With PBE0@PBE, we obtain for C1 Cd1 Se1 Zr1 (11-20) [P3m1] (4.0 Å thick film) a CBM depth below vacuum of 2.09 eV.
With PET-OMat-S (machine-learned potential), we obtain for Te substituting for Sb (next to 4 Al) in GaAl3PSb2As [Pm] (1 in 8) a ΔE<sub>sub</sub> of -0.21 eV.
With WC, we obtain for rocksalt SrTe (1 1 0) [Fm-3m] (9.5 Å thick film) a specific surface energy of 0.68 J m-2.
Calculations on the (100) surface of SrCa2MgPb2 [Pmn21] (7.6 Å film) with DFT (PBEsol) yield an ionization potential of 2.91 eV.
Calculations on Hf1 O4 Zr1 [Pc] with HSE06@PBE yield a calculated min. direct gap of 6.250 eV.
With HSE06@PBE, we obtain for a neutral Cd-on-Zn antisite in CdZnS2 [P-4m2] (32-atom cell) a calculated widest gap in the density of states around E<sub>F</sub> of 2.412 eV and a calculated energy gap between occupied and unoccupied states of 2.412 eV.
Experimentally, Mg1 O2 Zn1 (alloy, P63mc) has a band gap of 4.5 eV (film). With DFT-LDA, we obtain for Mg1 O2 Zn1 [C2/m] a calculated widest gap in the density of states around E<sub>F</sub> of 2.037 eV and a calculated energy gap between occupied and unoccupied states of 2.037 eV.
Calculations on Co3 Mn1 [Pm-3m] with optB86b-vdW (remark: doubtful: it includes the strain energy of another functional's geometry) yield a ΔE<sub>f</sub> of 0.08 eV atom⁻¹.
Calculations on Ga1 V3 (0 1 0) [Cmmm] (6.2 Å thick film) with PW91 yield a specific surface energy of 1.89 J m-2.
Calculations on a sheet of HfTaTe4 [P2/m] (3 layers) with optB88-vdW yield a N(E) within ~0.2 eV of E<sub>F</sub> of 0.527 states/eV per atom.
Calculations on N2 Nb1 Ta1 [P-6m2] with PET-OMAD-S (machine-learned potential) yield an atomic volume of 10.4 A^3/atom.
With r2SCAN+D3(BJ), we obtain for K4 P2 Sb1 [Cmcm] (remark: doubtful: it includes the strain energy of another functional's geometry) an energy relative to the composition-weighted average of K<sub>4</sub>Sb<sub>3</sub> and K<sub>4</sub>P<sub>3</sub> in their Cmcm forms of 48.32 meV/atom.
Calculations on neutral Vac<sub>O</sub> in a sheet of Cl1 O1 V1 (periodic cell with 24 atoms) with DFT (PBEsol) yield a N(E) within ~0.4 eV of E<sub>F</sub> of 0.792 states/eV per atom, a spin polarisation in the vicinity of the Fermi level of 88.96 %, a net magnetic moment of the simulation cell (spin only) of 16 μ_B and a largest on-site spin moment of 1.534 μ_B.
With PET-MAD-S 1.6+D3(BJ) (machine-learned potential), we obtain for a nanosheet of H1 O2 Sc1 [Cmc2<sub>1</sub>] (N = 2 layers) a cleavage energy of 0.94 J m-2.
Calculations on a sheet of tetradymite-type Bi2Te2Se [R-3m] (1 layer) with r2SCAN meta-GGA yield a m<sub>e</sub>* of 0.11 m0.
With DFT (PBEsol), we obtain for P<sub>As</sub> in Al1 As1 Nb6 [Pm-3] (1 of 4 replaced) a N(E) within ~0.4 eV of E<sub>F</sub> of 0.967 states/eV per atom.
Calculations on Ni3 Zn1 [Pm-3m] with DFT (PBEsol) yield a N(E) within ~0.4 eV of E<sub>F</sub> of 1.231 states/eV per atom, a spin polarisation in the vicinity of the Fermi level of -34.51 % and a largest on-site spin moment of 0.421 μ_B.
With DFT (PBE), we obtain for Al1 Ga1 P1 Sb1 [P3m1] a ΔE<sub>f</sub> of -0.22 eV atom⁻¹.
With DFT (PBEsol), we obtain for neutral V<sub>Cu</sub> in L1₁-ordered PtCu (in the copper-rich limit, using a cell of 32 atoms) a formation energy of 1.32 eV.
Calculations on Ni<sub>Co</sub> (site 1 of 2) in Co3 Mg1 O4 [P2/m] (1 of 12 replaced) with DFT (PBEsol) yield a N(E) within ~0.4 eV of E<sub>F</sub> of 0.701 states/eV per atom, a spin polarisation in the vicinity of the Fermi level of -5.86 %, a net magnetic moment of the simulation cell (spin only) of 0.670 μ_B and a largest on-site spin moment of 2.347 μ_B.
Calculations on Ge2 Ir1 Ni1 Pd2 (0 1 0) [P2<sub>1</sub>/m] (7.5 Å thick film) with DFT (PBE) yield a mean nearest-neighbour distance of 2.436 Å, a separation of the film's two opposite outermost atomic planes of 5.919 Å and a shortest interatomic distance of 2.341 Å.
With DFT (PBE), we obtain for neutral Ti<sub>Sr</sub> in O6 Sr2 Ti1 Zr1 [I4/m] (periodic cell with 30 atoms) a net magnetic moment of the simulation cell (spin only) of 1.955 μ_B and a largest on-site spin moment of 0.903 μ_B.
With DFT (PBEsol), we obtain for a neutral Sb-on-Bi antisite (site 2 of 3) in a sheet of Bi3SbTe6 (20-atom cell) an ionization potential of 5.32 eV.
Calculations on neutral H<sub>i</sub> in Al1 Ti3 [P6<sub>3</sub>/mmc] (periodic cell with 24 atoms) with DFT (PBEsol) yield a calculated energy gap between occupied and unoccupied states of 0.000 eV.